iron zirconium sulfide FeZr₂S₄ (space group Cm) by r2SCAN => volume 19.9 Å³/atom
vanadium hemicarbide (V₂C) (space group Pnma) by r2SCAN => volume 10.8 Å³/atom; vs lab value: V2C (Pbcn): volume = 10.99 Å³/atom (diffraction)